crystal & space group & system & theory & remark & result & experiment \\
\hline
CoNi3Pt2 & P3m1 & - & TASK & - & density of states within about 0.2 eV of the Fermi energy 1.161 states/eV per atom; degree of spin polarisation around E$_{F}$ -73.32 %; highest spin moment of any atom 2.049 μB & - \\
InHf$_{3}$ & Pm-3n & pressure: 6 GPa & WC & - & density of states within about 0.2 eV of the Fermi energy 0.824 states/eV per atom & - \\
RuW$_{2}$Mo$_{3}$ & P4/mmm & using the Ta$_{3}$W$_{2}$Ru cell parameters & PBEsol & - & density of states within about 0.2 eV of the Fermi energy 1.006 states/eV per atom; free-carrier plasma energy averaged over all directions 4.593 eV; ħω_p,ab 4.808 eV; ħω_p,c 4.130 eV; bulk resistivity × MFP, directional mean 9.212 10⁻¹⁶ Ω m²; (ρλ)_ab 8.075 10⁻¹⁶ Ω m² & - \\
Tl$_{4}$SSe & C2/m & - & rVV10 & - & density of states within about 0.2 eV of the Fermi energy 0.063 states/eV per atom; VRH shear modulus G 9.74 GPa; E$_{VRH}$ 25.59 GPa; VRH Poisson's ratio 0.314; v$_{L}$ (polycrystal) 2.124 km/s; S-wave velocity of the polycrystalline material 1.106 km/s & - \\
TaW$_{2}$B$_{2}$ & P4/mbm & - & MS1 & - & density of states within about 0.2 eV of the Fermi energy 0.465 states/eV per atom & - \\
In$_{2}$Cu$_{2}$B & Immm & - & PBEsol & - & density of states within about 0.2 eV of the Fermi energy 0.361 states/eV per atom & - \\
SnAl$_{2}$In & Fm-3m & using the InGa$_{2}$Sn cell parameters & LAK & doubtful & density of states within about 0.2 eV of the Fermi energy 0.441 states/eV per atom; ⟨v$_{F}$⟩ 12.51 10⁵ m/s & - \\
Pd7Zn & Fm-3m & on the lattice of Au7Zn & PBEsol+SOC & - & density of states within about 0.2 eV of the Fermi energy 1.776 states/eV per atom & - \\
Ga$_{2}$ZnPd$_{4}$Sc & P4/mmm & - & HSE06 & - & density of states within about 0.2 eV of the Fermi energy 0.375 states/eV per atom; VRH shear modulus G 37.07 GPa; E$_{VRH}$ 102.4 GPa; elastic stiffness coefficient c$_{11}$ 215.3 GPa; elastic stiffness coefficient c$_{12}$ 86.88 GPa; elastic stiffness coefficient c$_{13}$ 128.6 GPa & - \\
FeGe2 & I4/mcm & - & OFR2 & - & density of states within about 0.2 eV of the Fermi energy 0.414 states/eV per atom; degree of spin polarisation around E$_{F}$ -0.85 %; highest spin moment of any atom 1.526 μB & ordered moment 1.2 μB (tetragonal Al2Cu type, for Fe) \\
MgTi2C & P63/mmc & - & sX-LDA & - & density of states within about 0.2 eV of the Fermi energy 0.547 states/eV per atom & - \\
Cu2AgZn & P4/mmm & - & r2SCAN & - & density of states within about 0.2 eV of the Fermi energy 0.270 states/eV per atom; ⟨v$_{F}$⟩ 10.82 10⁵ m/s; free-carrier plasma energy averaged over all directions 8.775 eV; ħω_p,c 8.426 eV; out-of-plane (c-axis) ρλ product 8.840 10⁻¹⁶ Ω m² & - \\
PdRhHf$_{4}$ & P4/mmm & - & r2SCAN & - & density of states within about 0.2 eV of the Fermi energy 0.696 states/eV per atom; free-carrier plasma energy averaged over all directions 4.374 eV; ħω_p,ab 4.686 eV; ħω_p,c 3.672 eV; bulk resistivity × MFP, directional mean 11.90 10⁻¹⁶ Ω m²; (ρλ)_ab 10.99 10⁻¹⁶ Ω m² & - \\
Fe$_{3}$VZr$_{2}$ & R-3m & pressure: 16 GPa & MS-PBEl & doubtful & density of states within about 0.2 eV of the Fermi energy 0.692 states/eV per atom; degree of spin polarisation around E$_{F}$ -10.20 %; highest spin moment of any atom 0.875 μB & - \\
Mg$_{2}$Sr$_{2}$SiGe & P4mm & -2.25% [110] uniaxial strain, lateral dimensions fixed & TM & - & density of states within about 0.2 eV of the Fermi energy 0.102 states/eV per atom; strain energy 3.927 meV/atom; longitudinal stress in uniaxial tension (+) or compression (−) -2.402 GPa & - \\
PdLaGeC & P4/nmm & - & HSE12s+SOC & - & density of states within about 0.2 eV of the Fermi energy 0.299 states/eV per atom & - \\